Within WC, BaAg2Ga2 (space group I4/mmm) is found to have a volume per atom of 22.9 Å³/atom.

Cd5SSe3Te (space group R3m) was studied in Stillinger-Weber (force field), where its volume per atom equals 28.2 Å³/atom.

ZnTe (space group F-43m) (at 6 GPa) was studied in Stillinger-Weber (force field), where its volume per atom equals 26.0 Å³/atom. In experiments on ZnTe (F-43m) at ambient pressure, the volume is 28.22 Å³/atom (diffraction).

tetragonal Bi2 Sc1 Si2 Zr1 (space group P4mm) was studied in r2SCAN+SOC, where its volume per atom equals 22.0 Å³/atom.

Within DFT-LDA, cubic Hf1 O8 Sr6 (space group Fm-3m) is found to have a volume per atom of 16.5 Å³/atom.

Within BEEF-vdW, tetragonal La1 Si3 Zn1 (space group I-4m2) is found to have a volume per atom of 19.1 Å³/atom.

elpasolite Cs2KScCl6 was studied in optB88-vdW, where its volume per atom equals 31.8 Å³/atom.

tetragonal Ag2 Al2 La1 (space group I4/mmm) was studied in HSE, where its volume per atom equals 21.6 Å³/atom.

Within SG4, LiCuS (space group F-43m) is found to have a volume per atom of 13.7 Å³/atom.

Within MACE-MPA-0 (machine-learned potential), tetragonal Au1 Pt1 Ti1 Zn1 (space group I-4m2) (remark: doubtful: it relaxed to a cell whose proportions differ from the given one's by over 8%) is found to have a volume per atom of 15.9 Å³/atom.

Within PET-OMat-S (machine-learned potential), Co2PtNi (space group I4/mmm) is found to have a volume per atom of 12.2 Å³/atom.

tetragonal Co2 Nb1 Si2 (space group I4/mmm) ((100)-plane biaxial strain: +1.6%) was studied in r²SCAN, where its volume per atom equals 12.8 Å³/atom.